SCAN predicts that MgZn₂Be₂Te₅ (I4̄m2, No. 119) has a volume per atom of 26.8 Å³/atom. r2SCAN gives Ni₅As₃ (C2/c, No. 15) a volume per atom of 13.2 Å³/atom. r2SCAN+rVV10 gives CdGe₃Se₄ (R3m, No. 160) a volume per atom of 22.9 Å³/atom. PBEsol gives Ti₂ReBe (Pmma, No. 51) a volume per atom of 13.8 Å³/atom. HSE06 gives Ac₂Te₃O₁₂ (P2₁/c, No. 14) a volume per atom of 14.8 Å³/atom. r2SCAN gives MgNiSi (P6₃mc, No. 186) a volume per atom of 13.9 Å³/atom. r2SCAN predicts that BaLu₂S₄ (Pnma, No. 62) has a volume per atom of 24.7 Å³/atom. Experiment gives it a volume of 24.44 Å³/atom (293 K, diffraction). r2SCAN gives BiSc2O2 (I4/mmm) a volume per atom of 17.1 Å³/atom. r2SCAN gives TbGa₃ (Pm3̄m, No. 221) a volume per atom of 19.1 Å³/atom. In the lab, TbGa3 (Pm-3m) shows a volume of 19.67 Å³/atom (diffraction). r2SCAN gives CsBaH₃ (Pnma, No. 62) a volume per atom of 27.3 Å³/atom. r2SCAN gives ThCr2Si2-type LaCo₂P₂ (I4/mmm, No. 139) a volume per atom of 15.9 Å³/atom. r2SCAN predicts that SrNi₄Sb₂ (I4/mcm, No. 140) has a volume per atom of 16.8 Å³/atom. r2SCAN+rVV10 gives Ag₂In₂GeSe₆ (Cc, No. 9) a volume per atom of 26.1 Å³/atom. Experiment gives it a volume of 25.76 Å³/atom (diffraction). r2SCAN+rVV10 predicts that In₃Nb₂O₄ (R3̄m, No. 166) has a volume per atom of 14.9 Å³/atom. r2SCAN+rVV10 predicts that NaSn₂As₂ (R3̄m, No. 166) has a volume per atom of 25.4 Å³/atom. As measured, it has a volume of 25.55 Å³/atom (diffraction). PBEsol predicts that Pr₂Y₃Pt₂Bi (I4̄2m, No. 121) has a volume per atom of 26.6 Å³/atom.